Calculations on AuCuF6 (R-3) with HSE06 hybrid DFT (remark: doubtful) yield a calculated maximum gap around the Fermi energy of 0.329 eV and a calculated E_gap (HOMO-LUMO) of 0.329 eV. With HSE06 hybrid DFT, we obtain for a neutral interstitial F atom (F_{i}) in tetragonal SrCaCr2O8 (I-4m2) (supercell size: 36 atoms) a calculated maximum gap around the Fermi energy of 2.677 eV, a calculated E_gap (HOMO-LUMO) of 2.677 eV, a net spin magnetic moment per cell of 1 Bohr magnetons and a maximum atom-resolved spin moment of 0.576 Bohr magnetons. With DD-r2SCANH, we obtain for a Fe substitutional on Ga (Fe_{Ga}) (site 1 of 2) in orthorhombic InGa2AlAs4 (Pmm2) (substitution level 1/8) a calculated maximum gap around the Fermi energy of 0.736 eV, a calculated E_gap (HOMO-LUMO) of 0.736 eV, a net spin magnetic moment per cell of 5 Bohr magnetons and a maximum atom-resolved spin moment of 3.731 Bohr magnetons. With HSE06+D3(BJ), we obtain for the neutral Hf vacancy (V_{Hf}) (next to 3 Se and 3 Te) in monoclinic Hf3Se4Te2 (C2/m) (supercell size: 27 atoms) a calculated maximum gap around the Fermi energy of 1.140 eV and a calculated E_gap (HOMO-LUMO) of 1.140 eV. Calculations on a Br substitutional on Te (Br_{Te}) (site 2 of 4) in monoclinic AuGa5Te8 (C2) (substitution level 1/16) with HSE06 hybrid DFT yield a calculated maximum gap around the Fermi energy of 0.572 eV and a calculated E_gap (HOMO-LUMO) of 0.000 eV. With r2SCAN meta-GGA, we obtain for a Ca substitutional on La (Ca_{La}) in tetragonal LaVO4 (I41/amd) (substitution level 1/6) a calculated maximum gap around the Fermi energy of 3.427 eV and a calculated E_gap (HOMO-LUMO) of 0.000 eV. In experiments on undoped LaVO4 (monoclinic monazite, P21/c), the band gap is 3.5 eV (powder). Calculations on orthorhombic Zn2InPN4 (Pmn21) with HSE06 hybrid DFT yield a calculated maximum gap around the Fermi energy of 2.846 eV and a calculated E_gap (HOMO-LUMO) of 2.846 eV. Calculations on the neutral N vacancy (V_{N}) (site 2 of 2) in monoclinic Sc5GaN6 (C2/m) (supercell size: 36 atoms) with HSE06 hybrid DFT yield a calculated maximum gap around the Fermi energy of 0.711 eV and a calculated E_gap (HOMO-LUMO) of 0.000 eV.